DFT (PBEsol) gives half-Heusler BiNiLu (F$\bar{4}$3m) (remark: doubtful: the gap is so narrow that the bands may be crossed or inverted) a calculated bandgap energy of 0.1 eV.

PBE+D3(BJ) gives GaInN$_{2}$ (R$\bar{3}$m) ((0001) plane strained biaxially by -3%) a calculated bandgap energy of 0.7 eV. When In0.5Ga0.5N (alloy, wurtzite, P63mc) is measured, the band gap is 1.75 eV (film, 295 K, optical absorption).

HSE06 hybrid DFT predicts that Al$_{2}$InN$_{3}$ (P3m1) ((0001) plane strained biaxially by +1.5%) has a calculated bandgap energy of 2.4 eV.

HSE06@PBE gives cristobalite-like BPO$_{4}$ a calculated bandgap energy of 9.4 eV.